Simulation summary

phenacite (Be2SiO4) | r2SCAN0 | mean atomic volume: 8.7 Å^3/atom; vs expt.: volume = 8.75 Å³/atom (298 K, diffraction)
tetragonal TlSe, r2SCAN+rVV10 optimized structure | G0W0 from r2SCAN | theoretical band gap E_g: 0.71 eV; vs expt.: band gap = 0.74 eV (298 K)
BaV2O5(SeO3) (Pnma), using the r²SCAN-relaxed structure | HLE17 | theoretical smallest direct gap: 1.98 eV; vs expt.: band gap = 2.13 eV (powder, UV-vis diffuse reflectance)
Tl2O (R-3m) | AM05 | theoretical smallest direct gap: 0.61 eV
NaBrO3 (P213) | PBE+D3 | bulk modulus B_0: 30 GPa; vs expt.: bulk modulus = 30.8 GPa (298 K, adiabatic)
C15 ScAl2 | SCAN | ΔE_f: -0.51 eV atom⁻¹; vs expt.: formation enthalpy = -141.6 kJ/mol (reaction calorimetry)
Nb5Ge3 (I4/mcm) | hybrid DFT (HSE06) | mean atomic volume: 16.4 Å^3/atom
zinc-blende AlP (F-43m), using the r²SCAN-relaxed structure | TASK | theoretical band gap E_g: 2.49 eV; vs expt.: band gap = 2.43 eV (zinc blende, 298 K)